Simulation summary

AFQMC on cohesion (against r2SCAN) run on Br2Ca2Se (space group P-3m1) finished: correction by AFQMC to the cohesive energy = -0.05 eV per atom
hybrid DFT (HSE06) run on Ge2K2O7Zr (space group C2/c) finished: calculated least direct gap = 5.93 eV
DFT (r2SCAN) run on Be15Cu8Ta6 (space group Fm-3m), (111) facet finished: surface energy = 2.72 J/m2
DFT (r2SCAN) run on In3Te2 (space group R-3m) finished: volume = 30.9 Å³/atom
DFT (r2SCAN) run on Co3GaGe2 (space group P6/mmm) finished: net moment = 0.00 μB/atom
hybrid DFT (HSE06) run on TlSe-type thallium indium disulfide finished: calculated least direct gap = 1.40 eV, calculated band gap with spin-orbit coupling = 1.18 eV; vs observed: TlInS2 (layered, C2/c): smallest direct gap 2.58 eV (10 K, absorption and reflection spectroscopy); TlInS2 (monoclinic layered, C2/c): band gap 2.23 eV (300 K, optical measurements)
DFT (r2SCAN) run on GaNiTa4 (space group P4/mcc) finished: volume = 16.2 Å³/atom
hybrid DFT (HSE06) run on Ge2As2Se5 (space group P-3m1) finished: calculated least direct gap = 0.60 eV, calculated band gap with spin-orbit coupling = 0.53 eV
r2SCAN0 run on cubic calcium zirconate finished: energy of formation = -3.45 eV/atom; vs observed: CaZrO3 (Pnma): formation enthalpy -1776 kJ/mol, or -3.682 eV/atom (powder, 298.15 K, hydrofluoric acid solution calorimetry)
DFT (r2SCAN) run on C4NbTi3 (space group R-3m) finished: shear modulus = 205 GPa, Young's modulus = 492 GPa; vs observed: Ti0.75Nb0.25C (alloy, Fm-3m): Young's modulus 497 GPa (nanoindentation)
DFT (r2SCAN) run on cerium monosilicide (space group Pnma) finished: density = 5.71 g/cm³, energy above competing phases = 11 meV/atom, cohesive energy = 5.06 eV/atom, states at Fermi level = 1.15 per eV per atom; vs observed: density 5.694 g/cm³ (X-ray)
DFT (r2SCAN) run on Cu4RbS3 (space group P4/mmm) finished: excess of the states just below the Fermi level over those just above = 41.7 %, density of states on the side that has fewer = 0.32 per eV per atom
r2SCAN+U run on juangodoyite C2CuNa2O6 finished: energy of formation = -1.67 eV/atom
hybrid DFT (HSE06) run on Cr2O11P3 (space group C2/c) finished: energy of formation = -2.21 eV/atom
r2SCAN+rVV10 run on Bi7Ga8Sb (space group F-43m) finished: density = 7.15 g/cm³, energy above competing phases = 7 meV/atom, cohesive energy = 2.82 eV/atom, states at Fermi level = 0.03 per eV per atom
r2SCAN+rVV10 run on Bi2O2S (space group Pnnm) finished: bulk modulus = 67 GPa
DFT (r2SCAN) run on CdGa2GeN4 (space group I-42m) finished: shear modulus = 91 GPa, Young's modulus = 234 GPa
hybrid DFT (HSE06) run on S4Sn3 (space group C2/m) finished: calculated least direct gap = 1.95 eV, calculated band gap with spin-orbit coupling = 1.86 eV
DFT (r2SCAN) run on H6SiC3ONF5 (space group Pnma) finished: energy of formation = -1.08 eV/atom
DFT (r2SCAN) run on C54 titanium digermanide, (131) facet finished: surface energy = 1.32 J/m2
derived from diffusion Monte Carlo on cohesion (with LDA's fixed nodes) and from the RPA on formation and cohesion (on r2SCAN's orbitals) run on F2O2Sr2 (space group C2/m) finished: shortfall of the RPA's cohesive energy = 0.18 eV per atom
hybrid DFT (HSE06) run on K2Al2Sb2O7 (space group P-3m1) finished: calculated least direct gap = 4.77 eV
DFT (r2SCAN) run on CrMnB2 (space group Amm2) finished: density = 6.37 g/cm³, energy above competing phases = 11 meV/atom, cohesive energy = 5.21 eV/atom, states at Fermi level = 0.30 per eV per atom
DFT (r2SCAN) run on chalcopyrite As2BeSn (space group I-42d) finished: energy of formation = -0.25 eV/atom